First-principles data

Calculations on NiPd in R3̄m, #166 (on the lattice of NiCu) with DFT-PBEsol (remark: doubtful) yield a Drude plasma energy (along c) of 7.626 eV.

With PET-MAD-S 1.6 (machine-learned potential), we obtain for ZrPtGe in F4̄3m, #216 a longitudinal speed of sound in a polycrystal of 4.585 km/s, a transverse speed of sound in a polycrystal of 2.282 km/s and an elastic Debye temperature of 282.7 K.

Calculations on ordered Ga₀.₅Al₀.₅BP₂ in Pmm2, #25 with DFT-PBEsol yield a volume of 15.9 Å³/atom.

Calculations on WNb in Cmmm, #65 with DFT-PBE yield a volume of 16.9 Å³/atom.

With DFT-r2SCAN, we obtain for D023 ZrAl3 in I4/mmm (+1% biaxial strain in the (001) plane) a density of states within about 0.2 eV of the Fermi level of 0.260 states/eV per atom, an energy relative to the unstrained cell of 2.941 meV/atom and a mean in-plane stress, positive in tension of 2.582 GPa.

Calculations on double perovskite Ca₂FeMoO₆ (+1.5% biaxial strain in the (010) plane) with DFT-PBEsol (remark: doubtful) yield a volume of 10.9 Å³/atom. Experiment gives unstrained Ca2FeMoO6 (P21/c) a volume of 11.52 Å³/atom (diffraction).

With DFT-PBEsol, we obtain for Sb₂S₂Te in I4/mmm, #139 (at 8 GPa) (remark: doubtful) a density of states within about 0.2 eV of the Fermi level of 0.113 states/eV per atom.

With PET-MAD-S 1.6 (machine-learned potential), we obtain for ordered Cd₀.₅Zn₀.₅Se in Pmc2₁, #26 a bulk modulus of 54 GPa.

Calculations on CuO in P63/mmc (at 3 GPa) with PBE+D3(BJ) yield a calculated band gap of 0.00 eV.

Calculations on willemite-II Si₃N₄ (at 12 GPa) with WC yield a calculated smallest direct gap of 4.153 eV. When Si3N4 (c (cubic), Fd-3m) at ambient pressure is measured, the band gap is 4.8 eV.

With DFT-PBE, we obtain for RuCuHg2 in P4/mmm (on the lattice of CoCuHg2) a density of states within about 0.2 eV of the Fermi level of 0.736 states/eV per atom, a mean Fermi velocity of 3.910 10⁵ m/s, a spin polarisation near the Fermi level of -41.75 % and a largest spin moment on one atom of 0.734 μB.

Calculations on ordered In₀.₅Ga₀.₅Te in P6̄m2, #187 with DFT (LDA) yield a volume of 30.8 Å³/atom.

With DFT-PBE, we obtain for TaWN₂ in P3m1, #156 a volume of 12.5 Å³/atom.

Calculations on Sr₂Pd₂In in C2/c, #15 (+1.5% biaxial strain in the (100) plane) with DFT-PBEsol yield a calculated band gap of 0.00 eV.

With CHGNet 0.3.0 (machine-learned potential), we obtain for SrAl₂ZrO₆ in Imm2, #44 (at 1.5 GPa) a volume of 10.6 Å³/atom.

With CHGNet 0.3.0 (machine-learned potential), we obtain for Tl₂SnCl₆ in Fm3̄m, #225 (at 1 GPa) (remark: without LO-TO splitting) a highest zone-center phonon of 298 cm-1.

Calculations on BaAl₂ZrO₆ in P4/mmm, #123 with DFT (LDA) yield a hole mass (harmonic mean over directions) of 0.800 m_e.

Calculations on ThMn₂ in P6₃/mmc, #194 (no spin) with DFT-PBEsol yield a volume of 15.8 Å³/atom.

Calculations on Ta₂AuCu in Pmmm, #47 with MACE-MPA-0 (machine-learned potential) yield a lowest optical phonon at the zone centre (negative if imaginary) of 78.09 cm⁻¹.

With DFT-r2SCAN, we obtain for B1 InN a shear modulus (Hill average) of 110.0 GPa, a Young's modulus (Hill average) of 275.8 GPa, an elastic constant C11 of 294.3 GPa, an elastic constant C12 of 132.4 GPa and an elastic constant C44 of 135.1 GPa.

With DFT-PBE, we obtain for fluorite ZrO₂ a bulk modulus of 236 GPa. Experiment gives ZrO2 (cubic, Fm-3m) a bulk modulus of 239 GPa (film, nanostructure, nanocrystalline, 5-10 nm grains, stabilizer-free, derived from indentation, nanoindentation).

With DFT (LDA), we obtain for Co₃NiSi₈ in Pm3̄m, #221 (+2% uniaxial strain along [110]) a density of states within about 0.4 eV of the Fermi level of 0.296 states/eV per atom.

With PET-OMat-S (machine-learned potential), we obtain for InAlTe₃ in P6₃/mmc, #194 an elastic constant C44 of 13.48 GPa.

Calculations on AlCd₂InO₅ in P6₃/mmc, #194 with DFT (LDA) (remark: doubtful: it includes the strain energy of another functional's geometry) yield a formation energy of -1.70 eV/atom.